With LDA, we obtain for Ni₆PtFe (Pmm2, #25) (biaxially strained by +1.5% in the (001) plane) an electronic density of states near the Fermi level (within about 0.2 eV) of 1.302 states/eV per atom, a DOS spin polarization near EF of -68.61 % and a largest on-site spin moment of 2.880 μB. With PBE, we obtain for V₂CaSrO₆ (P4/mmm, #123) an electronic density of states near the Fermi level (within about 0.2 eV) of 0.325 states/eV per atom and a DOS spin polarization near EF of 11.59 %. With PBEsol, we obtain for WTaO₄ (Cmmm, #65) (pressure: 5 GPa) (remark: doubtful) an electronic density of states near the Fermi level (within about 0.2 eV) of 0.413 states/eV per atom. With RPBE, we obtain for Sn₃Hg (P6₃/mmc, #194) (remark: doubtful: the k-mesh, or the interpolation on it, may be too coarse) an electronic density of states near the Fermi level (within about 0.2 eV) of 0.453 states/eV per atom. Calculations on ScSb (Fm-3m) (on the lattice of ScSe) with LDA yield an electronic density of states near the Fermi level (within about 0.2 eV) of 0.176 states/eV per atom, a Fermi velocity averaged over the Fermi surface of 7.963 10⁵ m/s, a Voigt–Reuss–Hill shear modulus of 58.92 GPa, a Hill Young's modulus EH of 158.8 GPa, a single-crystal elastic constant C11 of 426.6 GPa and a single-crystal elastic constant C12 of 46.40 GPa. Calculations on alpha-Pt₂Si (biaxially strained by +1.6% in the (110) plane) with WC yield an electronic density of states near the Fermi level (within about 0.2 eV) of 0.255 states/eV per atom and a Fermi velocity averaged over the Fermi surface of 10.50 10⁵ m/s. With LAK, we obtain for Ru₃Mo (Imm2, #44) (+0.75% strain applied along the [001] axis) an electronic density of states near the Fermi level (within about 0.2 eV) of 0.810 states/eV per atom and a Fermi velocity averaged over the Fermi surface of 5.123 10⁵ m/s. Calculations on VCrS₂Se₂ (P3m1, #156) with r2SCAN+rVV10 yield an electronic density of states near the Fermi level (within about 0.2 eV) of 0.114 states/eV per atom, a DOS spin polarization near EF of -41.39 % and a largest on-site spin moment of 1.022 μB. Calculations on Sr2HfRuO6 (I4/m) (+2% biaxial strain in the (100) plane) with LDA yield an electronic density of states near the Fermi level (within about 0.2 eV) of 0.340 states/eV per atom, a DOS spin polarization near EF of -62.04 % and a largest on-site spin moment of 1.152 μB. Calculations on NiO (Fm-3m) with optB88-vdW (remark: doubtful) yield an electronic density of states near the Fermi level (within about 0.2 eV) of 0.929 states/eV per atom, a Fermi velocity averaged over the Fermi surface of 4.164 10⁵ m/s, a Voigt–Reuss–Hill shear modulus of 53.45 GPa, a Hill Young's modulus EH of 148.0 GPa, a single-crystal elastic constant C11 of 307.5 GPa and a single-crystal elastic constant C12 of 167.8 GPa. When NiO (Fm-3m) is measured, the shear modulus is 84 GPa (298 K, fully dense), the Young's modulus is 231.9 GPa (single crystal, 298 K), the C11 is 334 GPa (read from graph) and the C12 is 125 GPa. With BLYP, we obtain for a freestanding sheet of VWTe₄ (at the lattice parameters of WMoTe₄) an electronic density of states near the Fermi level (within about 0.2 eV) of 0.545 states/eV per atom, a DOS spin polarization near EF of -21.64 % and a largest on-site spin moment of 0.467 μB. With PBE, we obtain for Cu5Ta3 (P-6m2) an electronic density of states near the Fermi level (within about 0.2 eV) of 1.021 states/eV per atom. Calculations on GaAlSc₂Sb₄ (P4/mmm, #123) with MS2 yield an electronic density of states near the Fermi level (within about 0.2 eV) of 0.489 states/eV per atom. With LDA, we obtain for B1 ScAs an electronic density of states near the Fermi level (within about 0.2 eV) of 0.139 states/eV per atom, a Voigt–Reuss–Hill shear modulus of 61.20 GPa, a Hill Young's modulus EH of 152.5 GPa, a single-crystal elastic constant C11 of 233.5 GPa, a single-crystal elastic constant C12 of 33.38 GPa and a single-crystal elastic constant C44 of 43.55 GPa. Calculations on MoN (P63/mmc) (-4.5% uniaxial strain along [0001]) with PBEsol yield an electronic density of states near the Fermi level (within about 0.2 eV) of 0.398 states/eV per atom. With r2SCAN+SOC, we obtain for TiNi2AuZn2 (P4mm) (-2.4% biaxial strain in the (100) plane) an electronic density of states near the Fermi level (within about 0.2 eV) of 0.665 states/eV per atom.